Simulation summary

compound & space group & system & theory & remark & result & experiment \\
\hline
BaVS$_3$ (barium vanadium sulfide) & C222$_1$ & - & r2SCAN & - & unit cell dimension a 6.691 Å; lattice parameter b 11.78 Å; cell length c 5.675 Å; D$_{calc}$ 4.226 g/cm³; average nearest-neighbor distance 2.493 Å; minimum nearest-neighbour distance 2.242 Å & a = 6.757, b = 11.487, c = 5.599 Å (diffraction, on the paper's own axes); BaVS3 (hexagonal, P63/mmc): density 4.28 g/cm³ (X-ray diffraction) \\
Pd$_5$Cu$_4$ & I4/mmm & neutral Cu$_{Pd}$ (next to 6 Cu and 6 Pd), 27-atom host supercell, Cu-rich regime & MACE-MPA-0 (machine-learned potential) & - & ΔE$_f$ -0.3 eV & - \\
CaPtSiGe2 & I4mm & (100) surface, 4.4 Å film & r2SCAN+SOC & doubtful: it includes the strain energy of another functional's geometry & surface energy per unit area 0.9 J/m^2 & - \\
GeSi$_{13}$ & Imm2 & neutral v$_{Si}$ (site 5 of 7), 70-atom host supercell, Ge-rich regime & LDA & doubtful: it includes the strain energy of another functional's geometry & ΔE$_f$ 3.4 eV & - \\